Ca2Pt4Ga3As (#115) / DFT-r2SCAN / calculated band gap: 0.00 eV
LaPS4 (P21/m) / DFT-HSE06 / calculated band gap: 2.42 eV
Ce3Cu4As4O2 (#139) / DFT-HSE06 / calculated band gap: 0.00 eV
Ba6Ge2NF (#225) / DFT-HSE06 / calculated band gap: 0.00 eV
RbKCuF4 (#63) / DFT-HSE06 / calculated band gap: 2.88 eV
Tl2NbSCl5 (#107) / DFT-HSE06 / calculated band gap: 2.50 eV
CaMnRhP2 (#119) / DFT-r2SCAN / calculated band gap: 0.00 eV
MgNb2O6 (#136) / DFT-HSE06 / calculated band gap: 3.58 eV; vs observed: MgNb2O6 (Pbcn): optical gap 4.2 eV (single crystal, 15 K, optical absorption edge)